First-principles data

RbHg2InTe4 (I222); r2SCAN meta-GGA; average volume per atom: 39.8 Å³ per atom
Ti3Sn (Pmmn); DFT (PBEsol); average volume per atom: 17.3 Å³ per atom
Ca2CrO3Br (P4/nmm); r2SCAN+rVV10 (remark: not the ground state); average volume per atom: 15.1 Å³ per atom
Cu2Pd5 (C2/m); EAM (force field); average volume per atom: 14.0 Å³ per atom
MgZrNi2Sb2 (R3m); SevenNet-0 (machine-learned potential); average volume per atom: 19.2 Å³ per atom
Ni3Fe (Pmmn), -2% biaxial strain in the (001) plane; DFT (PBEsol); average volume per atom: 10.3 Å³ per atom; vs experimental value: unstrained Ni3Fe (Pm-3m): volume = 11.14 Å³/atom (diffraction)
LaFeSi (P4/nmm); optB88-vdW; average volume per atom: 19.9 Å³ per atom
CrNi2In (Pm-3m); DFT (PBEsol); average volume per atom: 13.2 Å³ per atom
SrHfGe2O6 (F-43m); DFT-LDA; average volume per atom: 11.7 Å³ per atom
Sc2Cu6Ge (C2/m); r2SCAN meta-GGA; average volume per atom: 14.3 Å³ per atom
NiCo6Ag (P4/mmm); r2SCAN meta-GGA; average volume per atom: 11.7 Å³ per atom
ordered Mg0.5Cd0.25Hg0.25Se0.25Te0.75 (Pm); r2SCAN meta-GGA; average volume per atom: 32.8 Å³ per atom
HfO (P-62m); r2SCAN meta-GGA; average volume per atom: 12.4 Å³ per atom
K2ZrPoO6 (Fm-3m); HSE06 hybrid DFT; average volume per atom: 13.8 Å³ per atom
RuCo4Ag3 (Pmmm); DFT (PBEsol); average volume per atom: 13.2 Å³ per atom
Hf4C3O (R-3m); r2SCAN meta-GGA; average volume per atom: 12.4 Å³ per atom
Sr2SH2 (I4/mmm); PET-MAD-S 1.6 (machine-learned potential); average volume per atom: 18.8 Å³ per atom
Ba3Bi2S7 (I4/mmm); MACE-MPA-0 (machine-learned potential); average volume per atom: 30.4 Å³ per atom
LiZrRhGe (F-43m); r2SCAN meta-GGA; average volume per atom: 15.1 Å³ per atom
Cd4MnPd5 (P4/mmm), (001)-layered antiferromagnetic order; DFT (PBEsol); average volume per atom: 16.1 Å³ per atom
Ti2MoPt (P4/mmm); MS1; average volume per atom: 15.5 Å³ per atom
MgAl2Se4 (I-42m); MACE-MPA-0 (machine-learned potential); average volume per atom: 25.8 Å³ per atom
HfMnCoRh (F-43m); DFT (PBEsol); average volume per atom: 14.2 Å³ per atom
Ta10Nb3 (P-1), pressurized to 3 GPa; r2SCAN meta-GGA; average volume per atom: 17.8 Å³ per atom
BaScB2O6 (R-3), under uniaxial strain of -1% in the [1-100] direction; SevenNet-0 (machine-learned potential); average volume per atom: 13.6 Å³ per atom
Cs2RbScF6 (Fm-3m); BLYP; average volume per atom: 21.5 Å³ per atom
ordered GaTe0.5S0.5 (P-6m2), ordered, space group P3m1, 0% unlike pairs; PET-OMAD-S+D3(BJ) (machine-learned potential); average volume per atom: 23.9 Å³ per atom
AsS (C2/c), pressurized to 1.5 GPa; rev-vdW-DF2; average volume per atom: 22.6 Å³ per atom; vs experimental value: AsS (C2/c) at ambient pressure: volume = 25.21 Å³/atom (diffraction)
Ti2S2SeTe (Pm); r2SCAN+rVV10; average volume per atom: 22.5 Å³ per atom
ScInS2 (P63/mmc); HSE06 hybrid DFT; average volume per atom: 22.6 Å³ per atom
Li2TiCl6 (P-31m); HSE06+D3; average volume per atom: 21.9 Å³ per atom
In2Al5P7 (R3m); r2SCAN meta-GGA; average volume per atom: 21.9 Å³ per atom